DFT results

Bi₂O₂Se (I4/mmm, #139) | PBE (remark: without LO-TO splitting) | highest-frequency Γ mode without LO–TO splitting 417 cm^-1
Li₂BiNbO₆ (P4/m, #83), 8 GPa | rVV10 | theoretical bandgap 0.29 eV
TaNbN₂ (P6̄, #174), -1.6% biaxial strain parallel to (0001) | PBE | volume per atom 11.3 Å³/atom
ScInN2 (P-6m2), +3.6% uniaxial strain along [0001], other dimensions held | r2SCANh | theoretical direct band gap 1.466 eV
AlBN2 (P3m1) | PBE0@PBE | theoretical direct band gap 7.189 eV
FeTe₂ (P3̄m1, #164) | rev-vdW-DF2 | net magnetization 0.33 μ_B/atom
Na₂PtO₂ (Immm, #71), -1.2% biaxial strain parallel to (001) | PBE | electron effective mass m* 0.85 mₑ
SnSi3C4 (P-43m), +1% uniaxial strain along [111], other dimensions held | PBEsol | strain energy per atom 1.564 meV per atom | uniaxial stress (tension positive) 4.404 GPa
Pb2Si3C3Sn2 (R3m), at 8 GPa | LDA | cell length a 3.153 Å | c-axis length 56.71 Å | D_calc 7.876 g/cm^3 | ⟨dNN⟩ 2.195 Å | minimum distance from C to its nearest neighbors 1.812 Å | maximum distance from C to its first-shell neighbors 2.033 Å
Ca₃MgF₈ (Cmmm, #65), -2% biaxial strain parallel to (010) | HSE06@PBE | theoretical direct band gap 8.880 eV
TaNbO₅ (Pm, #6), +2.4% biaxial strain parallel to (001) | PBEsol | maximum distance from Ta to its first-shell neighbors 2.131 Å | ε⊥ (normal to the (001) plane) -1.458 %
BaSrTi₂O₆ (Amm2, #38), uniaxial [001] strain of +1.5% | rigid-ion Morse (force field) (remark: doubtful) | strain energy per atom 1.204 meV per atom | uniaxial stress (tension positive) 2.042 GPa
corundum-type Mg₄Ta₂O₉ (P3̄c1, #165), -1.5% biaxial strain parallel to (112̄0) | r2SCAN | volume per atom 10.5 Å³/atom [experiment: unstrained Mg4Ta2O9 (P-3c1): volume = 10.82 Å³/atom (diffraction)]
NbZrCN (P4/mmm, #123), uniaxial [100] strain of -1.5%, laterally clamped | r2SCAN (remark: doubtful: it includes the strain energy of another functional's geometry) | strain energy per atom 13.45 meV per atom
tetragonal WSi₂ | PBE | cell length a 3.228 Å | c-axis length 7.867 Å | D_calc 9.722 g/cm^3 | ⟨dNN⟩ 2.612 Å | minimum distance from W to its nearest neighbors 2.628 Å | maximum distance from W to its first-shell neighbors 2.631 Å [experiment: a = 3.22, c = 7.87 Å (body-centered tetragonal, X-ray diffraction), density = 9.87 g/cm³ (tetragonal, theoretical density)]
Cd₂ZnSeTe₂ (Imm2, #44), +3% (100) biaxial strain, out-of-plane dimension fixed | PBE (remark: doubtful: the gap is so narrow that the bands may be inverted) | hole eff. mass (directional harmonic avg.) 0.075 mₑ